DFT results

- antifluorite Li₂O, at a pressure of 10 GPa: PET-OMAD-S (machine-learned potential) bulk modulus B0 116 GPa [experimental value: Li2O (antifluorite (alpha), Fm-3m): bulk modulus 75 GPa (powder XRD under pressure)]
- CoSbS in P2₁3: GGA-PBEsol crystal density 7.416 g/cc, ⟨dNN⟩ 2.355 Å, cell length a 5.755 Å, average distance from the Co site to its 6 nearest neighbors 2.389 Å [experimental value: density 7.08 g/cm³ (ullmannite type, 298 K, high-pressure modification, X-ray density), a = 5.844 Å (ullmannite type, high-pressure modification, 298 K)]